At the PET-OMATPES (a learned potential that was trained on r2SCAN), at its own relaxed structure and not DFT's level, CaC2-type lutetium dicarbide (space group I4/mmm) shows an atomic volume of 13 Å3/atom.

According to optB88-vdW, L12 LuPt3 has an atomic volume of 17 Å3/atom. In the lab, LuPt3 (Pm-3m) shows a volume of 16.33 Å³/atom (diffraction).

At the DFT-PBE level, NaYbS2 (space group R-3m) shows an atomic volume of 23 Å3/atom. Experiment gives NaYbS2 (R-3m) a volume of 21.68 Å³/atom (293 K, diffraction).

At the r2SCAN+D4 level, C12A7 (Ca12Al14O33) (space group I-4) shows an atomic volume of 14 Å3/atom.

At the DFT-PBE level, Ba2SmInTe5 (space group Cmc21) shows an atomic volume of 38 Å3/atom. Experiment gives it a volume of 35.76 Å³/atom (153 K, diffraction).

At the DFT-r2SCAN level, BaHgSe2 (space group Pmc21) shows an atomic volume of 32 Å3/atom. In the lab, it shows a volume of 30.76 Å³/atom (153 K, diffraction).

At the r2SCAN+D3 level, FeBr2 (space group P-3m1) (remark: D3 may have made this false) shows an atomic volume of 25 Å3/atom. Experimentally, it has a volume of 25.63 Å³/atom (293 K, diffraction).

At the optB88-vdW level, KH (space group Fm-3m) shows an atomic volume of 22 Å3/atom. Experimentally, it has a volume of 23.15 Å³/atom (diffraction).

According to r2SCAN+D4, Y-124 (Ba2YCu4O8) (space group Cmmm) has an atomic volume of 13 Å3/atom. When it is measured, the volume is 13.49 Å³/atom (295 K, diffraction).

According to B3LYP, Pb4FeSb6S14 (space group P21/c) (remark: it relaxed far from the starting structure) has an atomic volume of 28 Å3/atom. Experiment gives Pb4FeSb6S14 (P21/c) a volume of 23.81 Å³/atom (diffraction).

According to vdW-DF3-opt2, perovskite holmium cobaltite has an atomic volume of 10 Å3/atom. When HoCoO3 (Pnma) is measured, the volume is 10.27 Å³/atom (diffraction).

At the DFT-PBE level, Eu3In2P4 (space group Pnnm) shows an atomic volume of 25 Å3/atom. As measured, Eu3In2P4 (Pnnm) has a volume of 25.59 Å³/atom (90 K, diffraction).